1. CaIrO3 in P6322, at 6 GPa: mBEEF cell volume per atom 13.1 Å3/atom; vs experiment: CaIrO3 (Cmcm) at ambient pressure: volume = 11.29 Å³/atom (2 K, diffraction)
2. tetragonal niobium tetratelluride in P4/mcc: PET-OMAD-S+D3(BJ) (machine-learned potential) cell volume per atom 26.6 Å3/atom; vs experiment: volume = 28.88 Å³/atom (diffraction)
3. rhombohedral intermetallic Mn3Pt2Fe3 in R-3m, at 3 gigapascals: PET-OMat-S (machine-learned potential) (remark: not the ground state) cell volume per atom 13.1 Å3/atom
4. TiNbZn4 in F-43m, -1.5% biaxial strain in the (001) plane: PET-MAD-S 1.6 (machine-learned potential) cell volume per atom 14.3 Å3/atom
5. tetragonal intermetallic TiFe2In in P4/mmm, 90° spiral magnetic order: DFT-PBEsol cell volume per atom 13.5 Å3/atom
6. CsRbAg2SSe in Amm2: DFT-HSE06 cell volume per atom 38.2 Å3/atom
7. Pb4H6Cl10Si4 in P-1, at 3 GPa: rVV10 cell volume per atom 20.8 Å3/atom
8. HP1-silicon(IV) sulfide, -2.4% uniaxial strain parallel to [001]: rev-vdW-DF2 cell volume per atom 22.4 Å3/atom; vs experiment: unstrained SiS2 (I-42d): volume = 21.34 Å³/atom (diffraction)
9. hexagonal Mo4SiC2P in P-6m2: DFT-PBEsol cell volume per atom 12.5 Å3/atom
10. orthorhombic MgCu2SiSe4 in Pmn21, -0.5% uniaxial strain parallel to [010]: DFT-r2SCAN cell volume per atom 21.9 Å3/atom; vs experiment: unstrained MgCu2SiSe4 (Pmn21): volume = 21.98 Å³/atom (293 K, diffraction)
11. cubic intermetallic MgZrPd2 in Fm-3m: DFT-PBEsol cell volume per atom 17.0 Å3/atom
12. rhombohedral Lu4Sb2BiAs in R-3m, R-3m atomic arrangement with 40% mixed pairs: DFT-PBEsol cell volume per atom 26.1 Å3/atom
13. MgMnRu2 in R-3m, +1.5% biaxial strain in the (0001) plane: DFT-PBEsol cell volume per atom 13.6 Å3/atom
14. orthorhombic Zr3NiO (zirconium nickel oxide) in Cmcm, ε_biax = -3% in the (001) plane: DFT-r2SCAN cell volume per atom 15.4 Å3/atom
15. rhombohedral ScBiS3 (scandium bismuth sulfide) in R3c, ε_biax = +2% in the (0001) plane: DFT-PBEsol cell volume per atom 23.7 Å3/atom
16. orthorhombic intermetallic CaMg in Pnma: DFT-HSE06 cell volume per atom 32.2 Å3/atom